First-principles data

Q: What does BEEF-vdW give for NiAs-type AlAs [P63/mmc] (+2% uniaxial strain along [0001])?
A: The atomic volume is 18.8 Å³/atom.
As measured, unstrained AlAs (F-43m) has a volume of 22.67 Å³/atom (diffraction).

Task: estimate the WC result for L21 MnFe2Si ((110) in-plane biaxial strain of -0.8%).
Answer: magnetic moment 0.75 μB/atom
In the lab, unstrained MnFe2Si (Fm-3m) shows a saturation moment per atom of 0.525 μB (magnetization).